Simulation summary

DFT-LDA gives TaMoS₃Se (#156) a volume of 18 Å³/atom. DFT-LDA gives GeSc₂Se₂Te₂ (#119) (biaxially strained by -3.6% in the (001) plane) a volume of 23 Å³/atom. DFT (PBEsol) gives MgCd₂Zn₃O₆ (#8) (uniaxial [001] strain of +3%) a volume of 13 Å³/atom. SevenNet-0 (machine-learned potential) gives Mn₃IrN (#221) (biaxially strained by +0.5% in the (001) plane) a volume of 12 Å³/atom. Measurements on unstrained Mn3IrN (Pm-3m) find a volume of 11.98 Å³/atom (diffraction).